Simulation summary

Calculations on Mg$_{2}$Pb$_{3}$S$_{3}$Se$_{2}$ (No. 166) with TM yield a ΔH$_{f}$ of -0.88 eV per atom. Calculations on TiIrCuAl$_{6}$ (No. 99) with hybrid DFT (HSE06) yield a theoretical electronic band gap of 0.00 eV. With PET-OMAD-S (machine-learned potential), we obtain for Ir$_{2}$CuPtAl$_{4}$ (No. 21) a transverse acoustic velocity v$_{T}$ in polycrystalline form of 2.784 km/s and a Debye temperature derived from elastic moduli of 387.1 K. In experiments on PtS2 (P-3m1), the band gap is 0.95 eV. Calculations on PtS$_{2}$ (No. 186) with LDA (VWN) yield a theoretical electronic band gap of 0.78 eV. With DFT (r2SCAN), we obtain for Ba$_{3}$SiS$_{4}$O (No. 160) a lowest q = 0 optical phonon frequency ν$_{opt}$ (minus sign if imaginary) of 30.58 cm⁻¹. When Al0.5In0.5P (alloy, F-43m) is measured, the smallest direct gap is 2.69 eV (film, 5 K). With DFT (LDA), we obtain for InAlP$_{2}$ (No. 160) (+3% (11$\bar{2}$0) biaxial strain, out-of-plane dimension fixed) (remark: doubtful: the result may owe much to the strain of another method's geometry) a theoretical E$_{g}$ (direct) of 0.759 eV. With DFT (PBEsol), we obtain for HfAuAl (P-6m2) a mean atomic volume of 17.8 A^3/atom. With DFT (r2SCAN), we obtain for TlGaCl$_{3}$F$_{3}$ (No. 1) a ΔH$_{f}$ of -1.69 eV per atom. With rVV10, we obtain for NbMo$_{2}$Se$_{2}$Te$_{4}$ (No. 156) a mean atomic volume of 25.9 A^3/atom. Calculations on La2RuAgC (P4/mmm) with DFT (PBEsol) yield a C33 of 334.6 GPa, a C44 of 19.16 GPa, a free-carrier plasma energy averaged over all directions of 4.335 eV, an ab-plane unscreened plasma frequency of 3.727 eV, an intraband plasma energy for polarisation parallel to the c axis of 5.347 eV and a mean ρ$_{0}$ × λ over crystal directions of 15.03 10⁻¹⁶ Ω m². Calculations on NbPt$_{2}$ (No. 139) with DFT (r2SCAN) yield a C13 of 174.4 GPa, a C33 of 464.2 GPa, a C44 of 89.48 GPa and an isotropic Poisson ratio (VRH) of 0.363. Calculations on PtAlPb (No. 216) with DFT (PBEsol) yield a mean atomic volume of 21.0 A^3/atom.